Computed values

1. PtSe$_2$ in Pbca: r²SCAN+rVV10 volume 22.9 Å³/atom; vs experimental value: PtSe2 (P-3m1): volume = 20.18 Å³/atom (diffraction)
2. Ta$_2$Pt$_9$In in P4/mmm: r2SCAN wavelength (dip in reflectance) 730 nm, reflectance (dip in reflectance) 52 %
3. K2NiSe2 in Immm: r²SCAN+rVV10 nearest neighbours (Ni–Se) 2.36 Å, nearest neighbours (K–Se) 3.32 Å
4. BaZrF$_6$ in R$\bar{3}$: r²SCAN shifted to the HSE06 gap refractive index at 589 nm (across c) 1.54, refractive index at 589 nm (along c) 1.58